DFT results

Rb2(N3)(OCN) (Fmm2) by r²SCAN+rVV10 => energy of formation -0.68 eV/atom
Na4Mg2Bi2Sb3 (P4/nmm) by r²SCAN => energy of formation -0.45 eV/atom
SrPtAs (P63/mmc) by r²SCAN => energy of formation -1.15 eV/atom
LiPbBiF8 (I-4) by r²SCAN => energy of formation -2.48 eV/atom
MgIr2Al (Fm-3m), non-spin-polarized by r²SCAN => energy of formation -0.77 eV/atom
SrPtAl4Si2 (P4/mmm) by GGA-PBEsol => energy of formation -0.58 eV/atom
LiMoO3 (Pnma) by r²SCAN => energy of formation -2.18 eV/atom
C40 TiSi2 by r²SCAN => energy of formation -0.51 eV/atom; vs lab value: TiSi2 (Fddd): formation enthalpy = -170.9 kJ/mol (powder, high-temperature calorimetry)
RaSrSb (P4/nmm) by r²SCAN+rVV10 => energy of formation -0.99 eV/atom
Tl2ThSnTe4 (Imma) by r²SCAN+rVV10 => energy of formation -0.75 eV/atom
KGaHF3 (P4bm) by r²SCAN+rVV10 => energy of formation -2.33 eV/atom
BaNb4O5F (P4/mmm) by GGA-PBEsol => energy of formation -2.51 eV/atom
KNa2NbSbO2(PO4)3 (Cc) by r²SCAN => energy of formation -2.37 eV/atom
LiCu2Sn (P63/mmc) by r²SCAN => energy of formation -0.19 eV/atom
CsW2S4 (P-1), no spin by r²SCAN+rVV10 => energy of formation -1.00 eV/atom
PdBi (P63/mmc) by r²SCAN => energy of formation -0.30 eV/atom
ZnCrO4 (Cmcm) by r²SCAN+rVV10 => energy of formation -1.81 eV/atom
Zr2TaCN2 (I4/mmm) by r²SCAN => energy of formation -1.48 eV/atom
NbOsSn (F-43m) by r²SCAN => energy of formation -0.10 eV/atom
Cs6PtPb8 (R-3) by r²SCAN+rVV10 => energy of formation -0.29 eV/atom
Sr2MgWO6 (Fm-3m) by r²SCAN+rVV10 => energy of formation -3.08 eV/atom
ordered Hf0.5Ti0.5O2 (Pca21) by r²SCAN => energy of formation -3.55 eV/atom; vs lab value: Hf0.5Ti0.5O2 (orthorhombic alpha-PbO2 type, disordered, Pbcn): formation enthalpy = -3.513 eV/atom (powder, 298 K, oxide-melt solution calorimetry with tabulated oxide enthalpies)
Hf2NbHS6 (R3m) by r²SCAN+rVV10 => energy of formation -1.44 eV/atom
Na2Ge(BO3)2 (R-3m) by r²SCAN => energy of formation -2.22 eV/atom
Pt2CuAg (P-3m1) by GGA-PBEsol => energy of formation -0.09 eV/atom
Lu2PbC (P63/mmc) by r²SCAN => energy of formation -0.69 eV/atom
Pd4ZnAl3 (Im-3m) by r²SCAN => energy of formation -0.82 eV/atom
Tl3V5O14 (P31m) by r²SCAN => energy of formation -2.21 eV/atom
Li2MgGa3 (R-3m) by r²SCAN => energy of formation -0.27 eV/atom
LaPd3Be (Pm-3m) by GGA-PBEsol => energy of formation -0.62 eV/atom
La3Pt8 (P-4m2) by r²SCAN => energy of formation -1.06 eV/atom
NaVO3 (Ama2) by r²SCAN => energy of formation -2.42 eV/atom; vs lab value: NaVO3 (monoclinic, C2/c): formation enthalpy = -1147 kJ/mol (298 K)